DFT-PBE predicts that Mg₂AsBr (R3m) (at 2 GPa) has an a-axis lattice constant of 4.357 Å, a c of 20.13 Å, a ρ_calc of 3.063 g/cc, a mean distance to the closest neighbouring atom of 2.547 Å, a shortest Mg–neighbor distance in the first coordination shell of 2.455 Å and a d_max from Mg to its first coordination shell of 2.521 Å.

DFT-PBEsol predicts that Si₂GeO₆ (C222) (ε_biax = +1% in the (100) plane) has an average volume per atom of 15 A^3/atom.

PET-MAD-S 1.6+D3(BJ) (machine-learned potential) predicts that a 2D form of GaTe (+2% in-plane uniaxial strain perpendicular to the shortest lattice vector) (remark: without LO-TO splitting) has a highest Γ-point phonon frequency of 290 cm-1.

RPBE gives InAlAsBi (Pmm2) (+2.4% [010]/[001] shear strain) a strain-induced change in total energy of 1.625 meV per atom and a tangential stress of 0.668 GPa.

SevenNet-0 (machine-learned potential) predicts that rhombohedral Sb ((0001) biaxial strain, ε∥ = +2%, ε⊥ = 0) (remark: without LO-TO splitting) has a highest Γ-point phonon frequency of 131 cm-1. Experiment gives unstrained Sb (A7 (Sb-I), R-3m) a highest zone-centre phonon of 149.8 cm⁻¹ (300 K, Raman spectroscopy).

PBE+D3(BJ) gives a 2D form of SnPt₂Se₃S₃ (remark: doubtful) an ionization energy of 5.6 eV.

DFT-PBE predicts that ZrWSe₈ (P422) has a ρ_calc of 6.388 g/cc, a mean distance to the closest neighbouring atom of 2.589 Å, an a-axis lattice constant of 5.985 Å, a c of 6.580 Å and a mean Se-site bond distance (CN = 5) of 2.818 Å.

rigid-ion Morse (force field) gives thortveitite-type Sc₂Si₂O₇ ((001) biaxial strain, ε∥ = +3%, ε⊥ = 0) a strain-induced change in total energy of 22.29 meV per atom and an average of the two in-plane principal stresses (tension taken as positive) of 9.410 GPa.

DFT-PBEsol predicts that TeGeO4 (Cmmm) (on the lattice of TeSiO4) has a mean distance to the closest neighbouring atom of 1.904 Å and a mean Ge-site bond distance (CN = 6) of 1.883 Å.

DFT (LDA) gives ZrHfGe₂Si₂ (C2) (cell parameters taken from ZrTiGe₂Si₂) a DOS within ~0.2 eV of EF of 0.301 states/eV per atom.

rev-vdW-DF2 gives PbGe5C2 (P3m1) (at 1 GPa) a DOS within ~0.4 eV of EF of 0.200 states/eV per atom.

DFT-PBE predicts that a 2D form of BN has a mean in-plane stiffness (2D Young's modulus) of 275.5 N/m.